| compound | symmetry | system | theory | remark | result | measured |
|---|---|---|---|---|---|---|
| hexagonal Mn5Co | P-62m, #189 | - | MS-B86bl | - | density of states within about 0.2 eV of the Fermi energy 1.202 states/eV per atom | - |
| Cd2HgO3 | C2/m | - | MACE-MPA-0 (machine-learned potential) | - | cell volume per atom 14.1 Å³ per atom | - |
| orthorhombic VCrB2 | Amm2, #38 | +2.25% biaxial strain in the (001) plane | r²SCAN | - | density of states within about 0.2 eV of the Fermi energy 0.543 states/eV per atom; mean Fermi velocity ⟨vF⟩ 3.531 10⁵ m/s; E_strain 17.36 meV atom⁻¹; average in-plane stress (tensile positive) 14.08 GPa | - |
| trigonal V3FeAl2C2 | P3m1, #156 | +2% biaxial strain in the (0001) plane | DFT-LDA | - | magnetization M 0.22 μB/atom | - |
| tetragonal FePt2Ni | P4/mmm, #123 | - | GGA-PBEsol | - | cell volume per atom 13.2 Å³ per atom | - |
| orthorhombic Cr5Fe | Cmmm, #65 | - | GGA-PBEsol | - | electron spin polarization in an energy window around EF 40.77 %; GH 123.0 GPa; modulus of elasticity (Hill average) 319.8 GPa; νH 0.300; polycrystalline P-wave velocity 7.378 km s⁻¹; polycrystalline transverse sound velocity 3.944 km s⁻¹ | - |
| rhombohedral Te3As4 | R-3m, #166 | - | optB88-vdW | doubtful: the average over energy may be far from the value at the Fermi level itself, and can even change the other way | density of states within about 0.2 eV of the Fermi energy 0.094 states/eV per atom | - |
| Ta5V3 | P4/mmm | - | PET-OMAD-S (machine-learned potential) | - | cell volume per atom 15.9 Å³ per atom | - |
| trigonal ScTi2N3 | P-3m1, #164 | - | HSE | - | formation energy per atom -1.93 eV per atom | - |
| trigonal NaMgSbI6 | P312, #149 | - | AM05 | doubtful: it includes the strain energy of another functional's geometry | formation energy per atom -0.97 eV per atom | - |
| CaIrO3-type iron(III) oxide | - | +2.4% biaxial strain in the (010) plane | PBEsol+DMFT | - | calculated Eg 3.48 eV | Fe2O3 (α): band gap 2.2 eV (n-type) |
| C23H25NO4 | P-1 | - | r²SCAN+D3(BJ) | - | cell volume per atom 9.2 Å³ per atom | volume 9.66 Å³/atom (173 K, diffraction) |
| monoclinic Mn5B2 | C2/c, #15 | +2% uniaxial strain along [010] | HSE12s | doubtful: the result may owe much to the strain of another method's geometry | magnetization M 2.34 μB/atom | - |
| hexagonal RbZnAs | P63/mmc, #194 | - | GGA-PBEsol | doubtful: the gap is so narrow that the bands may be inverted | reciprocal of the direction-averaged inverse hole effective mass 0.065 m₀ | - |
| trigonal ordered YAs0.5Sb0.5 | P3m1, #156 | at 6 GPa | r²SCAN | - | density of states within about 0.2 eV of the Fermi energy 0.146 states/eV per atom | - |
| hexagonal CdMoN2 | P63mc, #186 | -1.5% uniaxial strain along [0001] | GGA-PBEsol | - | cell volume per atom 11.6 Å³ per atom | - |